Task: estimate the PBE+D3(BJ) result for Sb2OTe2 (P4/nmm).
Answer: volume 25.7 Å3/atom

Q: What does LDA give for W2SSe3 (P3m1)?
A: The volume is 18.9 Å3/atom.

Q: What does r2SCAN give for tungsten triselenide (Pm-3m)?
A: The volume is 29.6 Å3/atom.

Task: estimate the SevenNet-0 (machine-learned potential) result for GaBaBO3F2 (P-62c).
Answer: volume 13.1 Å3/atom
Experimentally, GaBaBO3F2 (P63/m) has a volume of 12.54 Å³/atom (diffraction).

Task: estimate the MACE-MPA-0 (machine-learned potential) result for AgCo (P3m1).
Answer: volume 14.8 Å3/atom

Task: estimate the PBE result for niobium digermanide (I4/mmm).
Answer: volume 16.8 Å3/atom

Q: What does PET-OMat-S (machine-learned potential) give for Co2BaCO (Fmmm)?
A: The volume is 17.5 Å3/atom.

Q: What does CHGNet 0.3.0 (machine-learned potential) give for Sr2ZrNbO6 (I4/m) (+2.4% biaxial strain in the (100) plane)?
A: The volume is 14.3 Å3/atom.